DFT results

r2SCAN meta-GGA run on Nb2HfO6 in P42/mnm, no. 136 finished: cell volume per atom = 12.1 A^3/atom
PET-OMAD-S (machine-learned potential) run on tetragonal hafnium(IV) oxide, uniaxial [001] strain of -1.5% finished: cell volume per atom = 10.7 A^3/atom; vs measured: unstrained HfO2 (P21/c): volume 11.53 Å³/atom (diffraction)